SevenNet-l3i5 (machine-learned potential) gives ordered Ba0.75Sr0.25 [Fm-3m] an average volume per atom of 63 Å³ per atom.
PET-OMat-S (machine-learned potential) predicts that the neutral Va_Al defect in AlScInN3 [P3m1] (24-atom cell, μ_i = μ_i(pure element)) has a defect formation energy of 6.9 eV.
PBE predicts that CsKSnCl6 [F-43m] has a computed lowest direct band-gap energy E_dir of 2.574 eV.
In experiments on WSi2 (I4/mmm), the work function is 4.62 eV. LDA predicts that the (110) surface of tetragonal WSi2 [I4/mmm] (d_slab = 9.1 Å) has a work function φ of 4.5 eV.
GFN1-xTB (tight binding) predicts that In3AlGa2N6 [P31m] has a speed of sound (shear waves, polycrystal) of 2.570 km/s and a Debye temperature from elastic wave velocities of 347.7 K.
r2SCAN predicts that the (010) surface of WMoGeSi3 [Amm2] (4.6 Å film) has an average distance from each atom to its closest neighbor of 2.523 angstrom, a film thickness (nucleus to nucleus) of 2.955 angstrom and a shortest interatomic contact of 2.472 angstrom.
PBEsol predicts that the neutral Va_Co defect in HfMoCo4 [F-43m] (24-atom simulation cell) has a mean outward displacement of first-shell atoms from the defect site of -0.001 angstrom and a max. displacement of host atoms of 0.172 angstrom.
As measured, Fe2O3 (α, corundum, R-3c) has an ordered moment of 5 μB (for Fe). PBEsol gives Fe2O3 [R-3c] a density of states N(E) averaged over approximately E_F ± 0.4 eV of 0.765 states/eV per atom, a spin polarization around the Fermi energy of -77.41 % and a largest atomic spin magnetic moment of 0.939 μ_B.
HSE06 gives a sheet of Ge2CO2 [I-4m2] (4-layer stack) a computed band gap of 2.8 eV.
PBE gives Ca2Mn3O8 [C2/m] a computed band gap of 1.3 eV.
PBE gives MnTiSb2 [P-3m1] a unit-cell edge length a of 3.994 angstrom, a c lattice constant of 6.153 angstrom, a theoretical density of 6.766 g cm⁻³, an average distance from each atom to its closest neighbor of 2.750 angstrom and a shortest interatomic contact of 2.727 angstrom.
PET-OMat-S+D3(BJ) (machine-learned potential) predicts that In2PSb [P3m1] has a softest optical mode frequency at q = 0 (negative if unstable) of 34.31 1/cm.
Experiment gives W0.5Mo0.5S2 (alloy, P63/mmc) a band gap of 1.4 eV (photoluminescence at ambient conditions). vdW-DF-C09 gives ordered W0.5Mo0.5S2 [P-6m2] a computed largest gap near E_F of 0.788 eV and a computed energy separation between the highest filled and lowest empty states of 0.788 eV.
PET-OMat-S (machine-learned potential) gives the Cl_C defect (site 1 of 2) in Nb2TiC3 [C2/m] (1 of 15 replaced) a substitutional energy of 1.3 eV.
r2SCAN predicts that Cs2Pb2IBr5 [I4/mmm] has an average volume per atom of 43 Å³ per atom.
PET-OMAD-S (machine-learned potential) gives a neutral In interstitial in In6P3As2Sb [P-4m2] (24-atom cell, from the pure elements) a defect formation energy of 1.6 eV.
r²SCAN+rVV10 gives a sheet of 3R-MoSSe [R3m] (2-layer stack) a computed lowest direct band-gap energy E_dir of 1.080 eV.
r²SCAN+rVV10 gives a sheet of 1T-CrTe2 (4-layer stack) a density of states N(E) averaged over approximately E_F ± 0.2 eV of 0.434 states/eV per atom, a spin polarization around the Fermi energy of 34.34 % and a largest atomic spin magnetic moment of 3.075 μ_B.
PBE predicts that CaMn2Pb2 [I4/mmm] (remark: not the ground state) has an average volume per atom of 26 Å³ per atom.
SCAN predicts that the Sb_Pd defect in K2PdCl4 [P4/mmm] (1 of 4 replaced) (remark: doubtful: it includes the strain energy of another functional's geometry) has a substitutional energy of 0.5 eV.
PBEsol predicts that SrCdSbF [P4/nmm] has an elastic modulus C33 of 56.26 GPa and an elastic modulus C44 of 20.77 GPa.
MACE-MPA-0 (machine-learned potential) predicts that CaMg9FeCo [P-6m2] has an enthalpy of formation of 0.1 eV atom⁻¹.
PBEsol predicts that a (11-20) film of BeSiP2 (approximately 11 Å thick, indexed in the ordered unit cell, with As on the outermost P sites) has a computed lowest direct band-gap energy E_dir of 0.868 eV.
PBE predicts that N substituting for O (next to 1 Zr) in Pb2ZrTiO6 [Pm] (1 in 18) has a net spin magnetization integrated over the cell of 1 μ_B and a largest atomic spin magnetic moment of 0.484 μ_B.
LDA gives Ti3Pb [P63/mmc] a density of states N(E) averaged over approximately E_F ± 0.2 eV of 1.214 states/eV per atom.
PBEsol gives a neutral Ga vacancy (site 2 of 3) in Ga3AlP3As [R3m] (32-atom cell) a computed largest gap near E_F of 0.869 eV and a computed energy separation between the highest filled and lowest empty states of 0.000 eV.
r2SCAN predicts that a neutral In vacancy in Sc2In2AlN5 [C2/m] (30-atom cell) (remark: doubtful: the moment doesn't fit the electron count, so bands are partly filled on this k-mesh) has a net spin magnetization integrated over the cell of 2.162 μ_B and a largest atomic spin magnetic moment of 0.235 μ_B.
HSE06@PBE gives a sheet of ordered InTe0.5Se0.5 [Cm] (2-layer stack) an E_vac − E_VBM of 5.7 eV.
As measured, Ba2ZnMoO6 (Fm-3m) has a = 8.103 Å. PBE gives Ba2ZnMoO6 [Fm-3m] a unit-cell edge length a of 8.180 angstrom, a theoretical density of 6.456 g cm⁻³, an average distance from each atom to its closest neighbor of 2.150 angstrom and a shortest interatomic contact of 1.938 angstrom.
LDA gives the (110) surface of zinc-blende Sn0.5Ge0.5 (film thickness: 6.5 Å, termination: H) an E_vac − E_VBM of 4.5 eV.
PBE gives the neutral Va_O defect (site 3 of 3) in Si2CO6 [C2] (36-atom simulation cell) a computed largest gap near E_F of 4.850 eV and a computed energy separation between the highest filled and lowest empty states of 4.850 eV.
PBEsol predicts that the (100) surface of β-Li2SO4 [P21/c] (8.1 Å film) has an E_vac − E_VBM of 7.2 eV.